First-principles data

* ordered ZnTe<sub>0.5</sub>Se<sub>0.5</sub> (R3m): HSE06+D3 theoretical band gap 1.58 eV [experimental value: ZnTe0.5Se0.5 (alloy, F-43m): band gap = 2.12 eV]
* Ba2Sn3O8 (C2/m): r2SCAN meta-GGA bulk elastic modulus 106 GPa
* (113) HgCrTeO<sub>6</sub> surface (C2/c): r2SCAN meta-GGA (remark: may be polar) surface formation energy 0.61 J m⁻²
* (100) CoAl<sub>6</sub> surface (Cmcm), spin polarisation off: GGA-PBEsol surface formation energy 1.12 J m⁻²
* Ca<sub>2</sub>VN<sub>3</sub> (C2/c): GW (G0W0 from r2SCAN) theoretical band gap 2.94 eV
* ScWC<sub>2</sub> (I4<sub>1</sub>/amd): r2SCAN meta-GGA modulus of rigidity (G) 203 GPa, E-modulus 490 GPa
* CdCN<sub>2</sub> (R-3m): r2SCANh magnetization M 0.00 Bohr magnetons per atom
* (110) CuNbO<sub>3</sub> surface (C2/m): r2SCAN meta-GGA VBM depth below vacuum 6.37 eV
* MgNiP (Pnma): r2SCAN meta-GGA heat of formation -0.65 eV atom⁻¹
* SrAs (P-62m): r2SCAN+rVV10 heat of formation -1.29 eV atom⁻¹
* Ba<sub>2</sub>Ga<sub>3</sub>Sn (Pmm2): r2SCAN meta-GGA heat of formation -0.64 eV atom⁻¹
* CaMn2As2 (P-3m1): r2SCAN meta-GGA modulus of rigidity (G) 40 GPa, E-modulus 97 GPa
* (11-22) SrZnGe surface (P-6m2): r2SCAN meta-GGA surface formation energy 0.85 J m⁻²
* Cs<sub>2</sub>Zn<sub>3</sub>F<sub>8</sub> (C2/m): Boltzmann equation in r2SCAN average phonon linewidth-to-frequency ratio at room temperature from the Boltzmann transport equation with r2SCAN 9.28 %
* ordered Ga<sub>0.5</sub>Al<sub>0.5</sub>N (Pna2<sub>1</sub>), temperature: 300: r2SCAN meta-GGA phonon thermal conductivity along the c axis at room temperature from r2SCAN Boltzmann transport calculations 109.07 W m-1 K-1
* zircon-type CaCrO<sub>4</sub>: r2SCAN+U optical dielectric constant 3.41, wavenumber of the lowest optical phonon at the Γ point 59 cm^-1, frequency of the highest optical mode at the Γ point (LO–TO splitting included) 1025 cm^-1, lowest IR-active phonon frequency 181 cm^-1, zero-frequency birefringence 0.502
* zincblende BeS (F-43m): r2SCAN meta-GGA static dielectric constant κ 7.1
* Zn3InAlO6 (R3m): r2SCAN meta-GGA magnetization M 0.00 Bohr magnetons per atom
* Sc4Ru3Ga (R-3m): r2SCAN+rVV10 theoretical density 6.91 g/cm3, energy relative to competing phases 6 meV per atom, atomization energy per atom 5.64 eV atom⁻¹, DOS(E<sub>F</sub>) 0.48 per eV per atom
* ZnH<sub>3</sub>CPO<sub>4</sub> (R-3): r2SCAN meta-GGA theoretical density 3.04 g/cm3, energy relative to competing phases 128 meV per atom, atomization energy per atom 4.38 eV atom⁻¹
* Zr<sub>2</sub>SiSb<sub>3</sub> (P-4m2): r2SCAN meta-GGA modulus of rigidity (G) 62 GPa, E-modulus 154 GPa
* CuAlGeS<sub>4</sub> (I-4), gap: own, wavelength: 193, thickness: 500: r2SCAN with independent particles and r2SCAN's gap, at long wavelengths n(0) (IPA) 2.57, independent-particle birefringence Δn in the long-wavelength limit 0.018
* CuAlTeSe (Cc), temperature: 300, mass of: Se, mass: 32.1: Boltzmann equation in r2SCAN, with Se's mass set to 32.1 wave-like tunneling fraction of the lattice thermal conductivity at room temperature from the Boltzmann transport equation in r2SCAN with the mass of one element altered 1.03 %, four-phonon scattering fraction for heat-carrying modes at room temperature from the Boltzmann transport equation with r2SCAN and an altered atomic mass for one element 12.4 %, phonon MFP at 50% κ<sub>L</sub> accumulation at room temperature from the r2SCAN BTE with the atomic mass of one element modified 204.7 nm, κ<sub>L</sub> along a at room temperature (BTE, r2SCAN, one element's mass modified) 6.94 W m-1 K-1, b-axis lattice thermal conductivity at room temperature (BTE, r2SCAN) with the atomic mass of one element changed 6.67 W m-1 K-1, κ<sub>L</sub> along c at room temperature (r2SCAN BTE, mass of one atomic species changed) 7.80 W m-1 K-1
* tetragonal PbVO<sub>3</sub>: r2SCAN+U (remark: without LO-TO splitting) highest phonon wavenumber at q = 0 (without LO–TO splitting) 890 cm^-1 [experimental value: highest zone-centre phonon = 874 cm⁻¹ (single crystal, polarized Raman at room temperature)]
* (103) SbAsSe<sub>3</sub> surface (Pnma): r2SCAN+rVV10 surface formation energy 0.28 J m⁻²
* Ga<sub>2</sub>Te<sub>2</sub>S (Cc): Boltzmann equation in r2SCAN+rVV10 off-diagonal share of the lattice thermal conductivity at room temperature from r2SCAN Boltzmann transport 1.27 %, κ<sub>L</sub> anisotropy (max/min) at room temperature from the r²SCAN phonon BTE 1.57, smallest principal value of the lattice thermal conductivity tensor at room temperature from the Boltzmann transport equation with r²SCAN 3.78 W m-1 K-1, average phonon linewidth-to-frequency ratio at room temperature from the Boltzmann transport equation with r2SCAN 1.03 %, direction-averaged lattice contribution to the thermal conductivity at room temperature from Boltzmann transport theory at the r2SCAN level 4.74 W m-1 K-1
* brookite (TiO<sub>2</sub>): HSE06 hybrid DFT theoretical band gap 3.91 eV [experimental value: band gap = 3.2 eV (brookite, approximate)]
* SrCu<sub>4</sub>Sn<sub>2</sub> (I4/mcm): the bands' velocities (r2SCAN, with PBEsol's spin-orbit correction) plasma frequency ω<sub>p</sub> (r²SCAN, with any spin-orbit correction) 4.75 eV
* (21-30) Hf<sub>6</sub>NiTe<sub>2</sub> surface (P-62m), spin polarisation off: r2SCAN meta-GGA surface formation energy 1.51 J m⁻²
* Mg2MnO6W (R3, no. 146): r2SCAN+U spin-spiral energy gain over the lowest collinear state 0.0 meV per magnetic atom, spin-spiral twist rate q 0 ° per nm, deviation from collinearity of the nearest mutually rotated spins in the spin spiral 0.00 deg, relative reduction in the energy cost of a spin twist due to competing magnetic couplings 0.00 %
* Ag<sub>3</sub>Cd (I4/mmm): r2SCAN meta-GGA theoretical density 10.09 g/cm3, energy relative to competing phases -4 meV per atom, atomization energy per atom 2.47 eV atom⁻¹, DOS(E<sub>F</sub>) 0.26 per eV per atom
* CuHgAuSiS<sub>4</sub> (I-4): HSE06 hybrid DFT theoretical band gap 1.13 eV